First-principles data

InLuSi2O7 (C2)
functional: HSE
theoretical minimum direct band gap: 5.418 eV

W2BiAgO8 (P-1)
functional: HSEsol
B_0: 94 GPa

ZnLuPO (R-3m), uniaxial strain ε = -0.8% along [1-100]
functional: r²SCAN
strain-induced change in total energy: 0.529 meV/atom
stress along the uniaxial loading direction (positive for tension): -1.355 GPa

Cr3V5 (R32)
functional: LDA (VWN)
DOS near E_F (about ±0.4 eV): 1.228 states/eV per atom

ordered Zr0.75Ti0.25S2 (R-3m)
functional: r²SCAN+rVV10
average volume per atom: 22.6 A^3/atom

Ti2Se (P63/mmc), -3.6% biaxial strain in the (0001) plane
functional: r²SCAN
theoretical band gap: 0.00 eV

BaO2 (Cmcm)
functional: HSE
remark: doubtful: it relaxed to a cell whose proportions differ from the given one's by over 8%
formation energy from the elements: -1.87 eV per atom
experimental value: BaO2 (I4/mmm): formation enthalpy -634.2 kJ/mol (298 K, Kubaschewski thermochemical tables)

Si3C (P-4m2), under biaxial strain of +1.6% in the (001) plane
functional: vdW-DF3-opt2
DOS near E_F (about ±0.2 eV): 0.088 states/eV per atom
strain-induced change in total energy: 4.992 meV/atom
mean in-plane normal stress in the tension-positive convention: 3.464 GPa

B1 SrO, uniaxial strain ε = +1.5% along [001]
functional: r²SCAN
theoretical band gap: 3.71 eV
experimental value: unstrained SrO (Fm-3m): band gap 5.8 eV

Ag2ZnSiS4 (I-42m)
functional: DFT-LDA
reciprocal of the direction-averaged inverse hole effective mass: 1.003 m_e

Ta4CN3 (Pmm2)
functional: HSE
theoretical band gap: 0.00 eV

Au8FeMnSc2 (I4/mmm)
functional: optB86b-vdW+SOC
DOS near E_F (about ±0.4 eV): 0.571 states/eV per atom
max. atomic spin moment m_s: 3.866 μB
largest single-atom μ_orb (magnitude): 0.019 μB

TaIr (P4/mmm)
functional: SevenNet-l3i5 (machine-learned potential)
formation energy from the elements: -0.57 eV per atom

B1 CaTe
functional: PET-MAD-S 1.6 (machine-learned potential)
average volume per atom: 32.6 A^3/atom
experimental value: volume 31.93 Å³/atom (diffraction)

MgSi2 (R-3m)
functional: GGA-PBEsol
average volume per atom: 19.0 A^3/atom

RhPtCu2Te8 (C2/m)
functional: GGA-PBEsol
average volume per atom: 23.7 A^3/atom